Formula  Space group  Case  Method  Result  experiment
Hf₃NiP  No. 63  -  r²SCAN  DOS near EF (about ±0.2 eV) 0.428 states/eV per atom; isotropic shear modulus μ (Hill approximation) 64.82 GPa; Young's modulus (Voigt–Reuss–Hill average) 168.6 GPa; νH 0.300; longitudinal wave velocity of the polycrystalline aggregate 4.498 km s⁻¹; vt (polycrystal) 2.403 km s⁻¹  -
NbTa5Mo6  Immm  -  r²SCAN+rVV10  DOS near EF (about ±0.4 eV) 0.731 states/eV per atom  -
Sc₂GeO₄  No. 227  at 8 GPa  HSE  volume per atom 12.5 Å³ per atom  -
Mg₂BeZn₂Te₅  No. 119  -  GGA-PBEsol  calculated min. direct gap 1.812 eV  -
Co₃Ni₂  No. 123  +2.25% biaxial strain in the (110) plane  GGA-PBEsol  DOS near EF (about ±0.2 eV) 1.109 states/eV per atom; spin polarization around the Fermi energy -72.26 %; largest atomic spin magnetic moment 1.737 Bohr magnetons; energy difference ΔE with respect to the unstrained lattice 8.526 meV/atom; ⟨σ∥⟩ (tension positive) 5.551 GPa  -
ordered Pt₂AuIn₀.₅Ga₀.₅  No. 123  -  GGA-PBEsol  E_form -0.29 eV/atom  -
Mo₃Al  No. 225  on the lattice of Fe3Al  HSE  calculated band gap 0.00 eV  unstrained Mo3Al (Pm-3n): band gap 0 eV (a metal, no gap)
Sc₄IrCo₃  No. 123  -  PBEsol+DMFT  max. long-lived d moment (PM state) 0.207 Bohr magnetons; highest instantaneous on-site magnetic moment of the d electrons 1.410 Bohr magnetons; quasiparticle mass enhancement 1.424  -